Computed values

| Formula | Symmetry | Case | Theory | Remark | Result | experiment |
|---|---|---|---|---|---|---|
| AgZr$_{2}$Y$_{2}$ | I4/mmm | - | SevenNet-0 (machine-learned potential) | doubtful: it relaxed to a cell whose proportions differ from the given one's by over 8% | C44 14.29 GPa; Poisson's ratio (Voigt–Reuss–Hill average) 0.422; longitudinal sound speed in the polycrystalline material 3.313 km s⁻¹; transverse wave speed c$_{T}$ in a polycrystalline solid 1.219 km s⁻¹; θ$_{D}$^el 139.4 K | - |
| AlNaPH | P6$_{3}$mc | at p = 10 GPa | AK13 | - | direction-averaged optical dielectric constant 4.707; n$_{∞}$ (orientational average) 2.170; refractive index difference n$_{e}$ − n$_{o}$ -0.393 | - |
| potassium hydrosulfide | P2$_{1}$/m | - | DFT-r2SCAN | doubtful | lattice parameter along the a axis 4.353 Å | a = 4.306, b = 4.91, c = 6.538 Å (4 K, neutron powder diffraction, on the paper's own axes) |
| strontium metasilicate | P2$_{1}$2$_{1}$2$_{1}$ | in the BaSiO$_{3}$ lattice | DFT-PBEsol | - | lowest ω$_{opt}$(Γ) (< 0 if imaginary) 50.78 cm-1; direction-averaged optical dielectric constant 2.768; n$_{∞}$ (orientational average) 1.664 | unstrained SrSiO3 (monoclinic): refractive index 1.599 (at 589 nm, smaller of two listed indices) |
| ordered LuTa$_{0.5}$Nb$_{0.5}$O$_{4}$ | I$\bar{4}$ | - | DFT-PBEsol | doubtful: the cell and its end members may not have kept one structure | alloy formation enthalpy from the I41/a parent compounds LuNbO$_{4}$ and LuTaO$_{4}$ 0.134 meV/atom | - |
| Ge$_{3}$Si$_{2}$C | I$\bar{4}$m2 | - | PET-OMAD-S (machine-learned potential) | - | lowest ω$_{opt}$(Γ) (< 0 if imaginary) 90.27 cm-1 | - |
| Al$_{3}$NPAs | Imm2 | - | SCAN | doubtful: it includes the strain energy of another functional's geometry | formation energy per atom -0.70 eV per atom | - |
| AlNi$_{6}$As | P4/mmm | - | PBEsol+DMFT | - | calculated E$_{g}$ 0.00 eV | - |